{"formula": "ordered CaTe0.6S0.2Se0.2", "sg": "Cm", "xc": "DFT-HSE06", "average volume per atom [A^3/atom]": 29.2}
{"formula": "In2SiO5", "sg": "Cmcm", "xc": "DFT-r2SCAN", "average volume per atom [A^3/atom]": 12.1}
{"formula": "MnNiPdSe6 (manganese nickel palladium selenide)", "sg": "P312", "xc": "rVV10", "remark": "not the ground state", "average volume per atom [A^3/atom]": 20.4}
{"formula": "cubic BAs", "sg": "F-43m", "xc": "DFT (LDA)", "average volume per atom [A^3/atom]": 13.3, "expt.": "volume = 13.63 Å³/atom (diffraction)"}
{"formula": "ordered Sn0.5Ge0.5", "sg": "F-43m", "xc": "DFT-PBEsol", "average volume per atom [A^3/atom]": 28.6}
{"formula": "ScRh2Si2 (scandium rhodium silicide)", "sg": "I4/mmm", "xc": "DFT-r2SCAN", "average volume per atom [A^3/atom]": 15.4}
{"formula": "intermetallic PdAuAgSn2", "sg": "P3m1", "xc": "r2SCAN+SOC", "average volume per atom [A^3/atom]": 20.5}
{"formula": "CaSn2Se2S", "sg": "Amm2", "xc": "PET-OMat-S (machine-learned potential)", "average volume per atom [A^3/atom]": 26.7}
{"formula": "Be4Te3O", "sg": "P-43m", "xc": "r2SCAN+rVV10", "average volume per atom [A^3/atom]": 17.6}
{"formula": "intermetallic MgTiPtPd", "sg": "F-43m", "xc": "SOGGA11", "average volume per atom [A^3/atom]": 16.0}
{"formula": "GaAl2BAs4", "sg": "R3m", "xc": "r2SCAN+SOC", "average volume per atom [A^3/atom]": 20.6}
{"formula": "double perovskite Rb2NaInF6", "xc": "DFT-r2SCAN", "average volume per atom [A^3/atom]": 16.2}
{"formula": "NiSi2 (nickel silicide)", "sg": "Fm-3m", "xc": "DFT-HSE06", "average volume per atom [A^3/atom]": 13.0, "expt.": "volume = 13.17 Å³/atom (diffraction)"}
{"formula": "AgH4MoNSe4", "sg": "I-4", "xc": "vdW-DF-C09", "average volume per atom [A^3/atom]": 17.3}
{"formula": "CaCrOS", "sg": "Cmc21", "xc": "SevenNet-l3i5 (machine-learned potential)", "remark": "doubtful: it relaxed to a cell whose proportions differ from the given one's by over 8%", "average volume per atom [A^3/atom]": 19.2}
{"formula": "GePb2", "sg": "P3m1", "xc": "HISS", "average volume per atom [A^3/atom]": 34.2}
{"formula": "Ba2PdGe", "sg": "Amm2", "xc": "r2SCAN+SOC", "average volume per atom [A^3/atom]": 32.5}
{"formula": "ZrZn5", "sg": "P2/m", "xc": "DFT-HSE06", "average volume per atom [A^3/atom]": 16.2}
{"formula": "PbLaO2F", "sg": "P21/m", "xc": "DFT-r2SCAN", "average volume per atom [A^3/atom]": 19.8}
{"formula": "intermetallic AgCo2Al3", "sg": "P4/mmm", "xc": "PET-OMat-S (machine-learned potential)", "average volume per atom [A^3/atom]": 13.3}
{"formula": "ScCuSi (scandium copper silicide)", "sg": "P63/mmc", "case": "-0.8% biaxial strain in the (0001) plane", "xc": "PET-MAD-S 1.6 (machine-learned potential)", "average volume per atom [A^3/atom]": 15.7}
{"formula": "Be2CdZn2S5", "sg": "R3m", "case": "+1% biaxial strain in the (11-20) plane", "xc": "DFT-r2SCAN", "average volume per atom [A^3/atom]": 18.7}
{"formula": "SrRhGe2Si", "sg": "I4mm", "xc": "DFT (LDA)", "average volume per atom [A^3/atom]": 18.5}
{"formula": "Lu2Hf2O7 (lutetium hafnium oxide)", "sg": "C2/m", "xc": "DFT-r2SCAN", "average volume per atom [A^3/atom]": 15.6}
{"formula": "intermetallic Ti3Ag", "sg": "Pm-3n", "case": "-2% biaxial strain in the (001) plane", "xc": "PET-OMat-S (machine-learned potential)", "average volume per atom [A^3/atom]": 16.5, "expt.": "unstrained Ti3Ag (P4/mmm): volume = 17.31 Å³/atom (diffraction)"}
{"formula": "InAuAs2 (indium gold arsenide)", "sg": "P2/m", "xc": "DFT-r2SCAN", "average volume per atom [A^3/atom]": 22.4}
{"formula": "KYSSe", "sg": "R3m", "xc": "DFT (LDA)", "average volume per atom [A^3/atom]": 25.6}
{"formula": "ordered Mg0.25Hg0.75Se0.25S0.25Te0.5", "sg": "Pm", "xc": "MACE-MPA-0 (machine-learned potential)", "average volume per atom [A^3/atom]": 32.3}
{"formula": "Ga4NPAs2", "sg": "Amm2", "xc": "PET-MAD-S 1.6 (machine-learned potential)", "average volume per atom [A^3/atom]": 19.0}
{"formula": "theta-MnN", "sg": "I4/mmm", "case": "+2.4% biaxial strain in the (001) plane", "xc": "DFT-r2SCAN", "average volume per atom [A^3/atom]": 9.5}
{"formula": "LiMgH3 (lithium magnesium hydride)", "sg": "R3c", "xc": "PET-MAD-S 1.6+D3(BJ) (machine-learned potential)", "average volume per atom [A^3/atom]": 9.1}
{"formula": "ordered Mg0.5Cd0.5S0.5Se0.5", "sg": "R3m", "xc": "PBEsol+D3", "average volume per atom [A^3/atom]": 24.5}